{"formula": "BiSbS3", "case": "2D form, +2.4% biaxial strain in its plane", "xc": "GGA-PBEsol", "mean distance to the nearest neighbour [Å]": 2.743, "height between the outermost atoms [Å]": 6.356, "shortest distance from Bi to its first shell of neighbours [Å]": 2.727, "longest distance from Bi to its first shell of neighbours [Å]": 2.963}
{"formula": "ordered GaP0.5As0.5", "sg": "Pmn21, No. 31", "case": "-1% biaxial strain in the (001) plane", "xc": "PBE+D3(BJ)", "volume [Å³ per atom]": 22}
{"formula": "Cd3HgTe4", "sg": "Cm", "experiment": "Cd0.75Hg0.25Te (alloy, F-43m): optical gap 1.15 eV (film, electrodeposited as x = 0.72, annealed at 300 C with Hg loss, optical absorption)", "xc": "LDA", "calculated smallest direct gap [eV]": 0.213}
{"formula": "Al2O3 (alumina)", "sg": "R3m, No. 160", "case": "+0.75% uniaxial strain along [11-20]", "experiment": "unstrained Al2O3 (α, R-3c): band gap 8.8 eV (300 K)", "xc": "GGA-PBE", "calculated band gap [eV]": 4.0}
{"formula": "ordered NbAs0.5P0.5", "sg": "Imm2, No. 44", "case": "+3% shear strain between [010] and [100]", "xc": "vdW-DF-cx", "calculated band gap [eV]": 0.0}
{"formula": "WTiSi2", "sg": "P-6m2", "xc": "r²SCAN", "density of states within about 0.2 eV of the Fermi level [states/eV per atom]": 0.439, "mean Fermi velocity [10⁵ m/s]": 4.639}
{"formula": "Pb2SbNbO6", "sg": "Amm2, No. 38", "xc": "GGA-PBE", "calculated smallest direct gap [eV]": 2.132}
{"formula": "TlYSn2O6", "sg": "I-42m", "xc": "GGA-PBEsol", "density [g/cm³]": 7.973, "mean distance to the nearest neighbour [Å]": 2.169, "lattice constant a [Å]": 5.595, "lattice constant c [Å]": 8.338, "mean distance from the Tl site to its 12 nearest neighbours [Å]": 2.891}
{"formula": "RbKHgO2", "sg": "I4mm", "case": "-2.4% uniaxial strain along [001]", "xc": "PBE0@PBE", "calculated smallest direct gap [eV]": 4.375}
{"formula": "Sr2NaSiI", "sg": "P4mm, No. 99", "xc": "vdW-DF-C09", "remark": "without LO-TO splitting", "highest zone-center phonon frequency [cm⁻¹]": 326}
{"formula": "Al3RhRu5Ti3", "sg": "P4mm, No. 99", "xc": "GGA-PBE", "formation energy [eV per atom]": -0.8}
{"formula": "GeTa2C2Sn", "sg": "P3m1, No. 156", "xc": "PET-MAD-S 1.6 (machine-learned potential)", "elastic constant C44 [GPa]": 45.37}
{"formula": "vacancy-ordered double perovskite Cs2SnCl6", "sg": "Fm-3m", "experiment": "volume 30.77 Å³/atom (diffraction)", "xc": "LDA", "volume [Å³ per atom]": 28}
{"formula": "PtVS2Se2", "sg": "C2/m, No. 12", "xc": "rVV10", "formation energy [eV per atom]": -0.5}
{"formula": "Al2AsSb", "sg": "P3m1", "case": "-1% biaxial strain in the (0001) plane", "xc": "r²SCAN", "calculated band gap [eV]": 0.9}
{"formula": "HfSc2BaO6", "sg": "P4/mmm, No. 123", "xc": "PW91", "remark": "doubtful: it includes the strain energy of another functional's geometry", "formation energy [eV per atom]": -2.9}
{"formula": "ordered PbGe0.5Si2.5", "sg": "Cmm2, No. 35", "xc": "r²SCAN", "density [g/cm³]": 5.276, "mean distance to the nearest neighbour [Å]": 2.467, "lattice constant a [Å]": 8.160, "lattice constant b [Å]": 8.195, "lattice constant c [Å]": 5.907, "mean distance from the Pb site to its 4 nearest neighbours [Å]": 2.637}
{"formula": "Cd4SSeTe2", "sg": "Pm", "xc": "Stillinger-Weber (force field)", "bulk modulus [GPa]": 48}
{"formula": "Sn2ScKO6", "sg": "Amm2, No. 38", "xc": "LDA", "mean electron effective mass [electron masses]": 0.20}
{"formula": "PdAgSn8", "sg": "C222", "xc": "PET-OMat-S (machine-learned potential)", "bulk modulus [GPa]": 45}
{"formula": "V2Ti3Ge3", "sg": "P63/mcm, No. 193", "case": "+1.6% uniaxial strain along [0001]", "xc": "r²SCAN", "mean transverse strain [%]": -0.162}
{"formula": "BaSrIn2O5", "sg": "Cc", "case": "+0.5% uniaxial strain along [100]", "xc": "GGA-PBE", "mean electron effective mass [electron masses]": 0.27}
{"formula": "t-zirconia", "experiment": "band gap 5.8 eV (tetragonal)", "xc": "WC", "calculated band gap [eV]": 4.0}
{"formula": "Hf2ZrTiO8", "sg": "P-42m", "xc": "LDA", "volume [Å³ per atom]": 10}